Zr4TaN4 (I4/m) (biaxially strained by +3% in the (001) plane) was studied in LAK, where its calculated E_gap equals 0.00 eV.

Within PBE0, In4Al2NAs5 (P3m1) (biaxially strained by -2% in the (0001) plane) (remark: doubtful: the run may have ended in a false, metastable or unconverged electronic or spin state) is found to have a calculated E_gap of 0.58 eV.

Within HSE12, HfSnPtSe6 (R3) (pressure: 1 GPa) is found to have a calculated E_gap of 1.56 eV.

TaRe2Ga (P4/mmm) was studied in DFT (PBEsol), where its calculated E_gap equals 0.00 eV.

Ba2ZrS2Te2 (I4/mmm) (+3% uniaxial strain parallel to [001]) was studied in HSE06 hybrid DFT, where its calculated E_gap equals 0.65 eV.

NaCaIrH6 (P4/nmm) (biaxially strained by +1.6% in the (001) plane) was studied in DD-RSH-CAM, where its calculated E_gap equals 5.89 eV.

Within MS1, HfNbS4 (P-3m1) is found to have a calculated E_gap of 0.00 eV.

Measurements on AsS (realgar, P21/c) find an optical gap of 2.4 eV (photoconductivity). Within N12, AsS (C2/m) is found to have a calculated E_gap of 0.00 eV.

Within PBEsol+SOC, LuFeC2 (P4/nmm) is found to have a calculated E_gap of 0.00 eV.

Within r2SCANh, HfSn2S5Se (Cm) (pressure: 1 GPa) is found to have a calculated E_gap of 1.40 eV.

Experimentally, unstrained NiMoO4 (monoclinic alpha-NiMoO4, C2/m) has a band gap of 2.35 eV (powder, UV-Vis absorption). alpha-NiMoO4 ((001) plane strained biaxially by +2.4%, remaining dimensions unchanged) was studied in HSE06 hybrid DFT, where its calculated E_gap equals 4.28 eV.

Cs2Ba2AsSb (P4mm) was studied in M06-2X, where its calculated E_gap equals 3.16 eV.